With PBEsol, at 300 K with vibrations, we obtain for hexagonal ZnZr5Sb3 in P63/mcm a finite-temperature volume V at 300 K (DFT-PBEsol, vibrations included) of 20.53 Å³/atom.

With PBEsol, at 300 K with vibrations, we obtain for cristobalite-type BPO4 a finite-temperature volume V at 300 K (DFT-PBEsol, vibrations included) of 10.81 Å³/atom. Experimentally, it has a volume of 10.38 Å³/atom (diffraction).

Calculations on orthorhombic Al2CO in Pna21 with PBEsol, at 300 K with vibrations yield a finite-temperature volume V at 300 K (DFT-PBEsol, vibrations included) of 11.29 Å³/atom.

Calculations on cubic Sn4Pb3Rh3 in Im-3m with PBEsol, at 300 K with vibrations yield a finite-temperature volume V at 300 K (DFT-PBEsol, vibrations included) of 21.89 Å³/atom.

Calculations on orthorhombic Ni3Gd2B6 in Cmmm with PBEsol, at 300 K with vibrations yield a finite-temperature volume V at 300 K (DFT-PBEsol, vibrations included) of 10.54 Å³/atom.

With PBEsol, at 300 K with vibrations, we obtain for trigonal Zn3CuLi2 in P-3m1 a finite-temperature volume V at 300 K (DFT-PBEsol, vibrations included) of 13.16 Å³/atom.

With PBEsol, at 300 K with vibrations, we obtain for tetragonal InZn4Ag4Pd in P4mm a finite-temperature volume V at 300 K (DFT-PBEsol, vibrations included) of 15.95 Å³/atom.

With PBEsol, at 300 K with vibrations, we obtain for tetragonal PbAu2Y2 in P42/mnm a finite-temperature volume V at 300 K (DFT-PBEsol, vibrations included) of 23.47 Å³/atom.

Calculations on Zr7B10N2 in R-3m with PBEsol, at 300 K with vibrations yield a finite-temperature volume V at 300 K (DFT-PBEsol, vibrations included) of 10.54 Å³/atom.

Calculations on monoclinic W2ScTbC3 in Cm with PBEsol, at 300 K with vibrations yield a finite-temperature volume V at 300 K (DFT-PBEsol, vibrations included) of 13.80 Å³/atom.

With PBEsol, at 300 K with vibrations, we obtain for orthorhombic GaPtDy in Pnma a finite-temperature volume V at 300 K (DFT-PBEsol, vibrations included) of 19.06 Å³/atom.

Calculations on tetragonal Zn2Ir5GeB2 in P4/mbm with PBEsol, at 300 K with vibrations yield a finite-temperature volume V at 300 K (DFT-PBEsol, vibrations included) of 12.69 Å³/atom.